Computed values

When undoped Mg3N2 (Ia-3) is measured, the band gap is 2.8 eV. According to mBJ, the In_Mg defect in α-trimagnesium dinitride (1 out of 24) has a calculated widest gap near the Fermi level of 2.381 eV and a calculated gap between filled and empty levels of 0.000 eV. According to MACE-MPA-0+D3(BJ) (machine-learned potential), a sheet of Hf2ZrS2Se4 in C2/m (1 layer) has a cleavage energy of 0.43 J/m2.